Calculated properties

Compound  Space group  System  Theory  Remark  Result  observed
SrCaHg4Bi4  P2/m  -  DFT (PBEsol)  -  crystallographic density D$_x$ 10.61 g/cm^3; mean nearest-neighbour distance 3.181 Å; lattice parameter a 6.498 Å; b lattice parameter 5.265 Å; lattice parameter c 8.369 Å; β angle of the conventional unit cell 105.1 deg  -
open-framework Si (Si24)  Cmcm  -  DFT (PBEsol)  -  cell volume per atom 21.6 Å³ per atom  Si (Fd-3m): volume = 20.02 Å³/atom (diffraction)
orthorhombic Sc$_2$YGaAs$_4$  Pmmm  under 5 GPa  r2SCAN meta-GGA  -  lattice parameter a 3.832 Å; b lattice parameter 5.529 Å; lattice parameter c 7.675 Å; crystallographic density D$_x$ 5.599 g/cm^3; mean nearest-neighbour distance 2.671 Å; average of the 6 shortest interatomic distances from the Ga site 2.653 Å  -
rhombohedral SbVC$_2$  R3m  -  r2SCAN+rVV10  doubtful: the gap is so narrow that the bands may be inverted  direction-averaged hole mass m$_h$ (harmonic mean) 0.580 mₑ  -
HfTi2VO8  Cm  -1.5% biaxial strain in the (001) plane  DFT (PBE)  -  lattice parameter a 12.25 Å; b lattice parameter 3.780 Å; lattice parameter c 6.743 Å; crystallographic density D$_x$ 5.026 g/cm^3; mean nearest-neighbour distance 1.868 Å; d$_{min}$(Hf–first shell) 1.968 Å  -
monoclinic ordered Hf$_{0.25}$Zr$_{0.25}$Ti$_{0.5}$Si  Pm  -  DFT (PBE)  -  lattice parameter a 5.162 Å; b lattice parameter 3.719 Å; lattice parameter c 6.780 Å; crystallographic density D$_x$ 6.097 g/cm^3; mean nearest-neighbour distance 2.544 Å; β angle of the conventional unit cell 91.07 deg  -
hexagonal Ru$_7$Rh$_3$  P$\bar{6}$m2  shear strain of +1.5% between the [1$\bar{1}$00] and [0001] directions  DFT (PBEsol)  -  electronic density of states near the Fermi level (within about 0.2 eV) 0.975 states/eV per atom; energy relative to the unstrained structure 1.345 meV per atom; σ$_{shear}$ 2.134 GPa  -
CdSe  -  sheet  DFT (PBEsol)  -  wavenumber of the lowest-lying optical phonon at the Brillouin zone centre (negative if imaginary) 50.85 cm-1  -
orthorhombic Sb$_2$WO$_6$  Aea2  -  DFT (PBEsol)  -  cell volume per atom 13.5 Å³ per atom  Sb2WO6 (P-1): volume = 14.04 Å³/atom (295 K, diffraction)
L12 Fe$_3$Pt  Pm$\bar{3}$m  under 3 GPa  PET-OMat-S (machine-learned potential)  -  cell volume per atom 12.8 Å³ per atom  Fe3Pt (Pm-3m) at ambient pressure: volume = 14.49 Å³/atom (diffraction)
cubic CaSO$_4$  F$\bar{4}$3m  under uniaxial strain of +1% in the [111] direction  RPBE  without LO-TO splitting  highest-frequency Γ mode without LO–TO splitting 1056 cm-1  unstrained CaSO4 (Cmcm): highest zone-centre phonon = 1160 cm⁻¹ (Raman)
rhombohedral ordered In$_{0.75}$Ga$_{0.25}$Se$_{0.5}$S$_{0.5}$  R3m  (0001) biaxial strain, ε = +3%  PBE+D3(BJ)  -  electron effective mass m* 0.25 mₑ  -
tetragonal CuMnSb  I$\bar{4}$m2  -  PET-OMat-S (machine-learned potential)  -  cell volume per atom 19.0 Å³ per atom  -
TiS2  P63/mmc  -  PBE+D3(BJ)  -  bulk modulus B 49 GPa  TiS2 (P-3m1): bulk modulus = 45.9 GPa
tetragonal WS$_3$  P4/nmm  -  rev-vdW-DF2  -  wavenumber of the lowest-lying optical phonon at the Brillouin zone centre (negative if imaginary) -101.2 cm-1  -
rhombohedral Fe$_2$O$_3$  R$\bar{3}$c  -3% (0001) biaxial strain, out-of-plane dimension fixed  DFT (PBEsol)  -  mean nearest-neighbour distance 1.838 Å; d$_{min}$(O–first shell) 1.838 Å; longest O bond length in the first coordination shell 1.919 Å  -
Y2Sc2InN5  R3m  -  DFT (PBEsol)  -  direction-averaged hole mass m$_h$ (harmonic mean) 0.412 mₑ  -
InGaO3  P63/mmc  -  r2SCANh  -  computed direct band gap 2.947 eV  InGaO3 (β-Ga2O3 type, C2/m): band gap = 3.3 eV (approximate)
t-Te  -  [1$\bar{1}$00] axis strained by +3%, remaining dimensions unchanged  PBE+D3(BJ)  -  energy relative to the unstrained structure 4.282 meV per atom; longitudinal stress in uniaxial tension (+) or compression (−) 1.371 GPa  -
rhombohedral In$_2$S$_3$  R$\bar{3}$c  (0001) biaxial strain, ε = +2.4%  MACE-MPA-0 (machine-learned potential)  -  cell volume per atom 23.2 Å³ per atom  unstrained In2S3 (R-3c): volume = 21.83 Å³/atom (diffraction)
tetragonal Cu$_3$Ni$_5$  I4/mmm  -  r2SCAN meta-GGA  -  total magnetic moment per atom 0.31 μB per atom  -
cubic ordered GaP$_{0.5}$As$_{0.5}$  F$\bar{4}$3m  -  DFT (PBE)  -  E$_{form}$ -0.39 eV atom⁻¹  -
zinc-blende InAs  F-43m  +2.4% biaxial strain in the (111) plane  CHGNet 0.3.0 (machine-learned potential)  -  cell volume per atom 30.0 Å³ per atom  unstrained InAs (F-43m): volume = 27.79 Å³/atom (diffraction)
tetragonal Pb$_2$LaBiO$_6$  P4/mmm  -  r2SCAN meta-GGA  -  electronic density of states near the Fermi level (within about 0.2 eV) 0.238 states/eV per atom  -